1. ZnSc₂S₄ (Fd-3m): HSE calculated E_g^dir 1.57 eV [experiment: band gap 2.1 eV (spinel)]
2. Mg₂ZnO₃ (Cmc2₁): HSE calculated E_g^dir 4.29 eV, crystallographic density D_x 3.79 g/cm^3, ΔE vs. competing phases 57 meV atom⁻¹
3. AlAsO₄ (P3₁21): HSE calculated E_g^dir 6.34 eV
4. MgCdSe₂ (P-4m2): HSE calculated E_g^dir 2.50 eV
5. ScIn₃S₆ (R-3): HSE calculated E_g^dir 2.29 eV
6. In2SnO5 (Pnnm): HSE calculated E_g^dir 2.89 eV, calculated band-gap energy (incl. SOC) 2.62 eV
7. Sc₄In₂O₉ (P-3c1): HSE calculated E_g^dir 5.43 eV, calculated band-gap energy (incl. SOC) 5.42 eV
8. Sn₃O₄ (P2₁/c): HSE calculated E_g^dir 2.76 eV, calculated band-gap energy (incl. SOC) 2.48 eV [experiment: Sn3O4 (P21/c): band gap 2.46 eV (powder, nanostructure, UV-vis diffuse reflectance)]